Computed values

nickel oxide NiO (Fm-3m, No. 225) / LDA / longitudinal velocity of sound: 6.91 km/s / transverse elastic wave velocity: 3.20 km/s / ΘD: 519 K; vs lab value: longitudinal speed of sound = 6.6 km/s (293 K), transverse speed of sound = 3.65 km/s (298 K), Debye temperature = 595 K (single crystal, calorimetric, low-temperature specific heat)
zinc-blende GaSb (F-43m) / r2SCAN+D4 / longitudinal velocity of sound: 4.28 km/s / transverse elastic wave velocity: 2.51 km/s / ΘD: 270 K; vs lab value: longitudinal speed of sound = 4.3 km/s, transverse speed of sound = 2.52 km/s, Debye temperature = 266 K (referred to 0 K)
Cu (Fm-3m) / MS2 / longitudinal velocity of sound: 5.17 km/s / transverse elastic wave velocity: 2.56 km/s / ΘD: 374 K; vs lab value: longitudinal speed of sound = 5.01 km/s (298 K), transverse speed of sound = 2.27 km/s (298 K), Debye temperature = 310 K (fcc, approximate, temperature dependent)
B2 CuZn / revTPSS / longitudinal velocity of sound: 4.79 km/s / transverse elastic wave velocity: 2.19 km/s / ΘD: 281 K; vs lab value: Debye temperature = 249 K (β' (CsCl type), from Mössbauer recoilless fraction, about 49 at.% Zn, 67Zn Mössbauer recoilless fraction)
Fe3Si (Fm-3m) / optB88-vdW / longitudinal velocity of sound: 6.83 km/s / transverse elastic wave velocity: 3.57 km/s / ΘD: 528 K; vs lab value: Debye temperature = 501 K (from elastic constants at 0 K)
alpha-Ti (P63/mmc) / r²SCAN / longitudinal velocity of sound: 6.41 km/s / transverse elastic wave velocity: 3.41 km/s / ΘD: 439 K; vs lab value: longitudinal speed of sound = 6260 m/s (hcp), transverse speed of sound = 3182 m/s (293 K), Debye temperature = 420 K (α, calorimetric)
lithium aluminum oxide LiAlO2 (P4_12_12, No. 92) / AM05 / longitudinal velocity of sound: 7.88 km/s / transverse elastic wave velocity: 4.44 km/s / ΘD: 667 K; vs lab value: LiAlO2 (phase not stated): Debye temperature = 676 K (calorimetric, low-temperature heat capacity)
hcp Re / revPBE+D3 / longitudinal velocity of sound: 5.53 km/s / transverse elastic wave velocity: 3.02 km/s / ΘD: 410 K; vs lab value: longitudinal speed of sound = 5360 m/s (hcp, 293 K), transverse speed of sound = 2930 m/s (hcp), Debye temperature = 415 K (calorimetric, low-temperature specific heat)
tetragonal TiRh / SCAN / longitudinal velocity of sound: 5.90 km/s / transverse elastic wave velocity: 2.69 km/s / ΘD: 368 K; vs lab value: TiRh (phase not stated): Debye temperature = 383 K (calorimetric)
orthorhombic Sb2S3 / SCAN / longitudinal velocity of sound: 3.14 km/s / transverse elastic wave velocity: 1.64 km/s / ΘD: 176 K; vs lab value: Debye temperature = 310 K (orthorhombic)
lanthanum palladium arsenide LaPd2As2 (I4/mmm, No. 139) / r²SCAN / longitudinal velocity of sound: 4.43 km/s / transverse elastic wave velocity: 2.19 km/s / ΘD: 270 K; vs lab value: Debye temperature = 261 K (ThCr2Si2 type, collapsed tetragonal, calorimetric)
Ti2AlC MAX phase (P6_3/mmc, No. 194) / r2SCAN+D4 / longitudinal velocity of sound: 8.83 km/s / transverse elastic wave velocity: 5.56 km/s / ΘD: 760 K; vs lab value: longitudinal speed of sound = 8500 m/s, or 8.5 km/s (211 MAX phase), transverse speed of sound = 5.423 km/s (polycrystal, resonant ultrasound spectroscopy), Debye temperature = 746 K (211 MAX phase, calorimetric)